MgTi3Fe4 in R-3m by EAM (force field) → G_Hill 49.18 GPa, Young's modulus E in the Hill approximation 131.9 GPa, c11 229.9 GPa, c12 105.0 GPa, c13 81.56 GPa, c33 252.8 GPa
Pt3AuPd2Cu6 in No. 107, (100)-plane biaxial strain: -1.5% by DFT (r2SCAN) → c-axis length 20.42 angstrom, ρ 14.19 g/cc, mean nearest-neighbour (NN) spacing 2.582 angstrom, shortest Cu–X distance (X in the first shell) 2.568 angstrom, longest Cu–neighbour distance in the first coordination sphere 2.809 angstrom, (100) out-of-plane strain 1.772 %
W2InC in No. 194 by DFT-PBEsol → V/N 14 Å³/atom
Ag6ZnGa in No. 187 by PET-OMAD-S (machine-learned potential) → V/N 16 Å³/atom
Hf2Nb2CN in No. 156 by DFT (r2SCAN) → density of states N(E) averaged over approximately EF ± 0.2 eV 0.581 states/eV per atom
VGaF3 in Pm-3m, +1% biaxial strain in the (001) plane by hybrid DFT (HSE06) → ρ 4.077 g/cc, mean nearest-neighbour (NN) spacing 2.251 angstrom, shortest F–X distance (X in the first shell) 2.064 angstrom, longest F–neighbour distance in the first coordination sphere 2.094 angstrom, (001) out-of-plane strain -0.441 %
W2Nb2C3 in No. 12 by MACE-MPA-0 (machine-learned potential) → G_Hill 110.9 GPa, Young's modulus E in the Hill approximation 290.2 GPa, Poisson's ratio (Hill) 0.308, longitudinal sound velocity vl (polycrystalline) 5.888 km/s, polycrystalline transverse sound velocity 3.100 km/s, elastic-constant Debye temperature TD 449.3 K
orthorhombic KCNS, uniaxial strain ∥ [100]: +2% by PET-OMAD-S (machine-learned potential) → V/N 21 Å³/atom; vs experiment: unstrained KCNS (Pbcm): volume 20.93 Å³/atom (diffraction)
NpBr3 in P63/m, +1.6% biaxial strain in the (0001) plane by PBEsol+U+SOC → total magnetic moment per atom 0.9 μ_B/atom
Ba4Mg3Al in No. 123 by hybrid DFT (HSE06) → V/N 40 Å³/atom
Sc2BC2 in No. 139 by MACE-MPA-0 (machine-learned potential) → softest optical mode frequency at q = 0 (negative if unstable) 201.3 cm^-1
TiAlMo12 in No. 10 by DFT-PBEsol → V/N 15 Å³/atom
MgCu2GeTe4 in No. 25 by PBEsol+D3(BJ) → density of states N(E) averaged over approximately EF ± 0.4 eV 0.270 states/eV per atom
W2V2STe7 in P3m1, -2% biaxial strain in the (0001) plane by PBEsol+DMFT → calculated band gap 0.0 eV
iron monoaluminide (FeAl) in No. 221, uniaxial strain ∥ [110]: +1% by PBEsol+DMFT → max. long-lived d moment (PM state) 0.601 μ_B, maximum short-time (τ = 0) d-shell moment 1.733 μ_B, effective mass enhancement 1.772
TiCo5 in No. 216, (001)-plane biaxial strain: +0.75% by DFT-PBEsol → E(ε) − E(0) 1.058 meV atom⁻¹, ⟨σ∥⟩ (tension positive) 2.322 GPa
Ba2Cr4As4N in No. 47, antiferromagnetic order between adjacent (100) planes by DFT (r2SCAN) → V/N 21 Å³/atom
B1 cadmium selenide, uniaxial strain ∥ [001]: +1.5% by MS2 → calculated band gap 0.0 eV; vs experiment: CdSe (phase not stated): band gap 1.7 eV (n-type electrode)
Sn7SSe4Te2 in No. 166 by DFT-PBEsol → V/N 27 Å³/atom
C12H11Cl3CoN6 in No. 2, at p = 1 GPa by r2SCAN+D3(BJ) (remark: doubtful: two programs disagree under rVV10) → a-axis length 6.447 angstrom, b-axis lattice constant 9.617 angstrom, c-axis length 12.12 angstrom, shortest Cl–X distance (X in the first shell) 2.000 angstrom, longest Cl–neighbour distance in the first coordination sphere 2.512 angstrom; vs experiment: C12H11Cl3CoN6 (P-1): a = 6.717, b = 9.674, c = 12.513 Å (single crystal, 100 K, single-crystal X-ray diffraction, on the paper's own axes)
Ni2FeTaO6 in No. 146 by PET-OMat-S (machine-learned potential) → V/N 11 Å³/atom
Hf2ZrO in No. 9 by r2SCAN+D3(BJ) → density of states N(E) averaged over approximately EF ± 0.2 eV 0.301 states/eV per atom
TaNi4Al3 in No. 123 by DFT (r2SCAN) → density of states N(E) averaged over approximately EF ± 0.2 eV 0.632 states/eV per atom
C16H4I4N4 in No. 2 by r2SCAN+D3(BJ) (remark: doubtful) → mh* (harmonic average over directions) 0.980 m0